First-principles data

RPA@r2SCAN gives LiNaCsF3 [I4mm] (remark: doubtful: the cell and its end members may not have kept one structure) an energy of mixing ΔE_mix (reference states: CsNa2F3 and CsLi2F3, both in space group Immm) of 13.38 meV per atom.
Experiment gives CaCl2 (Pnnm) a thermal conductivity of 0.04 W/(cm K). rev-vdW-DF2 predicts that calcium dichloride (CaCl2) [R-3m] (remark: doubtful: two programs disagree under rev-vdW-DF2) has a 300 K lattice thermal conductivity (LTC) transverse to the c axis of 4.406 W/mK and a lattice thermal conductivity in the c direction at 300 K of 1.334 W/mK.
In the lab, Co2GaV (L2_1 Heusler, Fm-3m) shows a saturation moment per atom of 0.48 μB. r2SCAN-L predicts that Co2GaV [P4/mmm] has a magnetic moment per atom of 0.50 μB/atom.
r²SCAN gives PbSi2 [P2/m] a mean density of states in a window of roughly ±0.4 eV centred on E_F of 0.140 states/eV per atom.
r2SCAN+D3(BJ)+SOC gives Sr2Al3 [Fdd2] (on the lattice of Ca2Al3) a mean density of states in a window of roughly ±0.2 eV centred on E_F of 0.548 states/eV per atom.
HSE predicts that Al3CoNiPt [P4mm] has a volume of 12.4 Å^3/atom.
SCAN+rVV10 gives CsCaCO3F [P-6m2] an electron effective mass of 0.52 m_0.
GGA-PBEsol gives Ca3ZnO4 [Pm] a Debye temperature (elastic) of 405.4 K.
r²SCAN predicts that SnWHf [I4/mmm] (remark: without LO-TO splitting) has a highest optical phonon frequency at Γ of 206 1/cm.
As measured, Ta3N5 (orthorhombic Ta3N5, Cmcm) has a highest zone-centre phonon of 910 cm⁻¹ (film, 300 K, Raman spectroscopy). GGA-PBEsol gives anosovite-type tritantalum pentanitride (remark: without LO-TO splitting) a highest optical phonon frequency at Γ of 884 1/cm.
optB86b-vdW predicts that W2VTa [Imm2] has a mean density of states in a window of roughly ±0.2 eV centred on E_F of 0.790 states/eV per atom and a mean Fermi speed of 4.920 10⁵ m/s.
AM05 gives half-Heusler LiAlSn [F-43m] (remark: doubtful: the gap is so narrow that the bands may be crossed or inverted) a calculated E_g^dir of 1.156 eV.
PET-MAD-S 1.6+D3(BJ) (machine-learned potential) gives AuPS2 [Pm] (-1% biaxial strain in the (100) plane) a volume of 21.9 Å^3/atom.
GGA-PBEsol gives AgAuY [Cmcm] a volume of 20.8 Å^3/atom.
r²SCAN predicts that CuGaC4P4 [P-43m] has a static dielectric constant ε_0 of 4.1.
LDA predicts that PdPtHf4 [P4/mmm] (+2.4% uniaxial deformation along [001]) has a mean density of states in a window of roughly ±0.2 eV centred on E_F of 0.542 states/eV per atom and a uniaxial tensile stress (negative in compression) of 2.133 GPa.
HSE predicts that hafnium orthosilicate (HfSiO4) [I41/amd] has a calculated E_g^dir of 7.646 eV.
vdW-DF-cx predicts that ordered GaP0.2As0.2Sb0.6 [R3m] (remark: doubtful: it includes the strain energy of another functional's geometry) has an E_f of -0.16 eV/atom.
PET-OMAD-S (machine-learned potential) gives SnRu [Pm-3m] an isotropic Poisson ratio (VRH) of 0.317, a speed of sound (longitudinal, polycrystalline) of 4.925 km/s, a transverse sound velocity v_t of the polycrystalline aggregate of 2.548 km/s and a Debye temperature (elastic) of 335.1 K.
HSE predicts that AlCuMg2Se4 [I-42m] has a volume of 24.1 Å^3/atom.
GGA-PBEsol gives Ga3Pd2 [P-3m1] a volume of 16.1 Å^3/atom.
PET-OMat-S (machine-learned potential) gives NbTiPb2O6 [P4/mmm] (remark: without LO-TO splitting) a highest optical phonon frequency at Γ of 588 1/cm.
HSE06+D3(BJ) predicts that CuAlCOCl4 [P-1] (+1% uniaxial strain along [100], other dimensions held) (remark: doubtful: the cell may not be fully relaxed) has a calculated E_g^dir of 5.564 eV.
PET-OMAD-S (machine-learned potential) predicts that Pd2Ta [I4/mmm] has a lowest ω_opt(Γ) (< 0 if imaginary) of 127.0 1/cm.